{"formula": "intermetallic Sc3Pd", "sg": "Cmcm", "xc": "r2SCAN", "volume [Å³ per atom]": 21.8}
{"formula": "MnP-type PdGe", "sg": "Pnma", "case": "at 7.5 GPa", "xc": "PBEsol", "volume [Å³ per atom]": 15.1, "measured": "PdGe (Pnma) at ambient pressure: volume = 15.75 Å³/atom (diffraction)"}
{"formula": "niobium dioxide", "sg": "I41/amd", "case": "(001) plane strained biaxially by +3%", "xc": "r2SCAN", "volume [Å³ per atom]": 12.4, "measured": "unstrained NbO2 (I41/a): volume = 11.69 Å³/atom (diffraction)"}
{"formula": "Cu6Fe2ZrS8 (copper iron zirconium sulfide)", "sg": "P-4m2", "xc": "r2SCAN", "remark": "not the ground state", "volume [Å³ per atom]": 18.0}
{"formula": "ordered Cd0.2Hg0.8Se0.2Te0.8", "sg": "Imm2", "case": "(001) plane strained biaxially by -1%", "xc": "r2SCANh", "volume [Å³ per atom]": 33.6}
{"formula": "intermetallic Ag7Al", "sg": "Fm-3m", "xc": "SG4", "volume [Å³ per atom]": 16.4}
{"formula": "Ti2ZnN MAX phase", "xc": "SevenNet-0 (machine-learned potential)", "volume [Å³ per atom]": 13.0}
{"formula": "ordered Ge0.25Sn0.75Te0.25Se0.75", "sg": "Amm2", "xc": "PET-OMAD-S (machine-learned potential)", "volume [Å³ per atom]": 26.4}
{"formula": "Y4SiPTeSe", "sg": "P2/m", "xc": "r2SCAN", "volume [Å³ per atom]": 25.5}
{"formula": "MnAu6Li", "sg": "C2/m", "xc": "PBEsol", "volume [Å³ per atom]": 16.1}
{"formula": "red lead", "sg": "Pbam", "case": "(001) plane strained biaxially by +1%", "xc": "PBEsol", "volume [Å³ per atom]": 16.9, "measured": "unstrained Pb3O4 (P42/mbc): volume = 18.20 Å³/atom (293 K, diffraction)"}
{"formula": "AgAlHBr3", "sg": "P1", "xc": "PBEsol", "volume [Å³ per atom]": 28.2}
{"formula": "intermetallic BaCuGa2", "sg": "Cmcm", "xc": "SOGGA", "volume [Å³ per atom]": 21.8}
{"formula": "Al2GaN2As", "sg": "I4mm", "xc": "PET-OMAD-S (machine-learned potential)", "volume [Å³ per atom]": 12.4}
{"formula": "intermetallic CrFe5Al2", "sg": "I4/mmm", "xc": "r2SCAN", "remark": "doubtful: it relaxed to a cell whose proportions differ from the given one's by over 8%", "volume [Å³ per atom]": 12.3}
{"formula": "KAgF2 (potassium silver fluoride)", "sg": "Pmma", "xc": "SevenNet-0 (machine-learned potential)", "volume [Å³ per atom]": 17.6}
{"formula": "SiSSe", "sg": "I-4m2", "xc": "LDA", "volume [Å³ per atom]": 21.7}
{"formula": "Li2ZnSi (lithium zinc silicide)", "sg": "F-43m", "xc": "vdW-DF-cx", "volume [Å³ per atom]": 13.8, "measured": "Li2ZnSi (P-3m1): volume = 16.06 Å³/atom (diffraction)"}
{"formula": "TlSe-type In0.5Ga0.5Se", "case": "at 1 GPa", "xc": "PET-MAD-S 1.6 (machine-learned potential)", "volume [Å³ per atom]": 25.3}
{"formula": "V5Ge3 (vanadium germanide)", "sg": "P63/mcm", "case": "(0001) plane strained biaxially by +3%", "xc": "CHGNet 0.3.0 (machine-learned potential)", "volume [Å³ per atom]": 14.4, "measured": "unstrained V5Ge3 (P63/mcm): volume = 14.23 Å³/atom (diffraction)"}
{"formula": "GeSi5", "sg": "P-3m1", "xc": "r2SCAN", "volume [Å³ per atom]": 20.5}
{"formula": "Au4Ge (gold germanide)", "sg": "I4/m", "xc": "r2SCAN+SOC", "volume [Å³ per atom]": 17.5}
{"formula": "ordered Sr2AlGeAs0.5P0.5", "sg": "Pm", "xc": "PBEsol", "volume [Å³ per atom]": 28.2}
{"formula": "intermetallic CrNbZn4", "sg": "F-43m", "xc": "r2SCAN", "volume [Å³ per atom]": 14.5}
{"formula": "CdHgZnSe3 (cadmium mercury zinc selenide)", "sg": "P3m1", "xc": "PBEsol", "volume [Å³ per atom]": 26.5}
{"formula": "C9H4Cl3IO", "sg": "P-1", "xc": "r2SCAN+D3(BJ)-ATM", "volume [Å³ per atom]": 15.2, "measured": "volume = 15.76 Å³/atom (296 K, diffraction)"}
{"formula": "Hf2Cu2GaSiAs2", "sg": "P-4m2", "xc": "HISS", "volume [Å³ per atom]": 16.0}
{"formula": "Sc4SnAsTe2", "sg": "P2/m", "xc": "PET-OMat-S (machine-learned potential)", "volume [Å³ per atom]": 24.5}
{"formula": "AgCuHgGeSe4", "sg": "Ama2", "case": "under uniaxial strain of -1.2% in the [100] direction", "xc": "PBEsol", "volume [Å³ per atom]": 24.5}
{"formula": "LaCsSeTe", "sg": "R3m", "xc": "PBEsol", "volume [Å³ per atom]": 38.2}
{"formula": "BaZrPbO5 (barium zirconium lead oxide)", "sg": "C2/c", "case": "(100) plane strained biaxially by +0.5%", "xc": "PBEsol", "volume [Å³ per atom]": 16.6}
{"formula": "GaInO3 (gallium indium oxide)", "sg": "R3m", "xc": "SCAN", "volume [Å³ per atom]": 12.1, "measured": "GaInO3 (P63/mmc): volume = 11.42 Å³/atom (diffraction)"}